Calculated properties

Formula, Space group, Method, Average volume per atom [A^3/atom], measured
CsTbCdSe3, Cmcm, r2SCANh, 32.1, "volume 31.23 Å³/atom (153 K, diffraction)"
Ti2GaN MAX phase, -, LAK, 13.3, -